When TaCrC2 (space group P-6m2, No. 187) is calculated with MACE-MPA-0 (machine-learned potential) (remark: without LO-TO splitting), the top zone-centre optical mode is 677 cm^-1. We ran revPBE+D3(BJ) on cubic lanthanum aluminum oxide (space group Pm-3m, No. 221) (biaxially strained by +2% in the (001) plane) (remark: without LO-TO splitting) and found that its top zone-centre optical mode is 718 cm^-1. When TiZrO4 (space group Cmmm, No. 65) (cell parameters taken from TiGeO4) is calculated with PBE (remark: without LO-TO splitting), the top zone-centre optical mode is 933 cm^-1. Experiment gives unstrained TiZrO4 (alloy, Pbcn) a highest zone-centre phonon of 799 cm⁻¹ (Raman spectroscopy). We ran PBEsol on HfSnO4 (space group Cmmm) (-2.25% biaxial strain in the (001) plane, other dimensions held) (remark: without LO-TO splitting) and found that its top zone-centre optical mode is 819 cm^-1. When a 2D slab of niobium(IV) selenide (NbSe2) is calculated with GFN1-xTB (tight binding) (remark: without LO-TO splitting), the top zone-centre optical mode is 267 cm^-1. We ran GFN1-xTB (tight binding) on WMoS2Se2 (space group P-6m2, No. 187) (P = 6 GPa) (remark: without LO-TO splitting) and found that its top zone-centre optical mode is 415 cm^-1. We ran PET-OMAD-S+D3(BJ) (machine-learned potential) on InBNP (space group P3m1, No. 156) (remark: without LO-TO splitting) and found that its top zone-centre optical mode is 808 cm^-1. When BaSr2Hf3O9 (space group P4/mmm) is calculated with MACE-MPA-0 (machine-learned potential) (remark: without LO-TO splitting), the top zone-centre optical mode is 802 cm^-1. When ReAg2Cl6 (space group R-3) is calculated with r²SCAN+rVV10 (remark: not the ground state; without LO-TO splitting), the top zone-centre optical mode is 350 cm^-1. We ran MACE-MPA-0 (machine-learned potential) on BaCa2PbS (space group P4/mmm, No. 123) (remark: without LO-TO splitting) and found that its top zone-centre optical mode is 235 cm^-1. We ran PET-OMAD-S+D3(BJ) (machine-learned potential) on wurtzite CdTe (space group P63mc) (remark: without LO-TO splitting) and found that its top zone-centre optical mode is 156 cm^-1. When CdTe (F-43m) is measured, the highest zone-centre phonon is 141 cm⁻¹ (Raman scattering). When a 2D slab of zirconium(IV) selenide (ZrSe2) is calculated with PBEsol (remark: without LO-TO splitting), the top zone-centre optical mode is 257 cm^-1. When TlO4Cl (space group F-43m, No. 216) (biaxially strained by +2.25% in the (110) plane) is calculated with PBE (remark: without LO-TO splitting), the top zone-centre optical mode is 996 cm^-1. We ran LDA on SnSi2C3 (space group I-4m2, No. 119) (remark: without LO-TO splitting) and found that its top zone-centre optical mode is 814 cm^-1. When KTaO3 (space group Pm-3m) (-3% uniaxial strain along [111]) is calculated with PBE (remark: without LO-TO splitting), the top zone-centre optical mode is 533 cm^-1. In the lab, unstrained KTaO3 (Pm-3m) shows a highest zone-centre phonon of 543 cm⁻¹ (powder, 300 K, infrared reflectivity). We ran PBE on a 2D slab of Sn2STe (strained +4% along both in-plane axes) (remark: without LO-TO splitting) and found that its top zone-centre optical mode is 282 cm^-1. When B2 caesium chloride is calculated with LAK (remark: without LO-TO splitting), the top zone-centre optical mode is 101 cm^-1. In the lab, CsCl (Pm-3m) shows a highest zone-centre phonon of 101 cm⁻¹ (film, far-infrared transmission). We ran MACE-MPA-0 (machine-learned potential) on Ca2HgGa2O6 (space group R-3m) (remark: without LO-TO splitting) and found that its top zone-centre optical mode is 729 cm^-1. We ran PBEsol on NiW3 (space group Fm-3m, No. 225) (remark: without LO-TO splitting) and found that its top zone-centre optical mode is 193 cm^-1. When Ba2ZrTiO6 (space group Fm-3m, No. 225) (biaxially strained by +2% in the (001) plane) is calculated with PBEsol (remark: without LO-TO splitting), the top zone-centre optical mode is 755 cm^-1. We ran PBEsol on MgFeF4 (space group Cmmm, No. 65) (uniaxial [001] strain of -2.25%, laterally clamped) (remark: without LO-TO splitting) and found that its top zone-centre optical mode is 526 cm^-1. When BaCo2CN (space group Fmmm, No. 69) is calculated with MACE-MPA-0 (machine-learned potential) (remark: without LO-TO splitting), the top zone-centre optical mode is 683 cm^-1. When NaLaTiTaO6 (space group F-43m, No. 216) is calculated with CHGNet 0.3.0 (machine-learned potential) (remark: without LO-TO splitting), the top zone-centre optical mode is 668 cm^-1. When AlGa2N3 (space group Cmc2_1, No. 36) (uniaxial [010] strain of +3.6%, laterally clamped) is calculated with PBEsol (remark: without LO-TO splitting), the top zone-centre optical mode is 671 cm^-1. When ZnSnO2 (space group I4mm) is calculated with LDA (remark: without LO-TO splitting), the top zone-centre optical mode is 553 cm^-1. We ran PBEsol on 3R-silver indium oxide (remark: without LO-TO splitting) and found that its top zone-centre optical mode is 601 cm^-1. Measurements on AgInO2 (R-3m) find a highest zone-centre phonon of 614 cm⁻¹ (3-layer polytype, powder, Raman). We ran PBEsol on sodium lanthanum titanate (NaLaTi2O6) (space group I-42m, No. 121) (biaxially strained by -2.4% in the (001) plane) (remark: without LO-TO splitting) and found that its top zone-centre optical mode is 844 cm^-1. When aluminium monosulfide (AlS) (space group P6_3mc, No. 186) is calculated with r²SCAN+D3(BJ)-ATM (remark: without LO-TO splitting), the top zone-centre optical mode is 504 cm^-1. When ZrSiO4 (space group Cmmm) (on the lattice of GeSiO4) is calculated with PET-MAD-S 1.6 (machine-learned potential) (remark: without LO-TO splitting), the top zone-centre optical mode is 1109 cm^-1. As measured, unstrained ZrSiO4 (zircon, tetragonal, I41/amd) has a highest zone-centre phonon of 1008 cm⁻¹ (Raman spectroscopy). We ran MACE-MPA-0 (machine-learned potential) on Ca3Zr3In2C2 (space group P-4m2, No. 115) (remark: without LO-TO splitting) and found that its top zone-centre optical mode is 449 cm^-1. We ran PBEsol+D3 on trigonal tellurium (remark: without LO-TO splitting) and found that its top zone-centre optical mode is 128 cm^-1. Measurements on it find a highest zone-centre phonon of 142 cm⁻¹ (crystalline tellurium, Raman scattering). We ran rev-vdW-DF2 on CdSnO2 (space group P4mm, No. 99) (cell parameters taken from PbSnO2) (remark: without LO-TO splitting) and found that its top zone-centre optical mode is 490 cm^-1.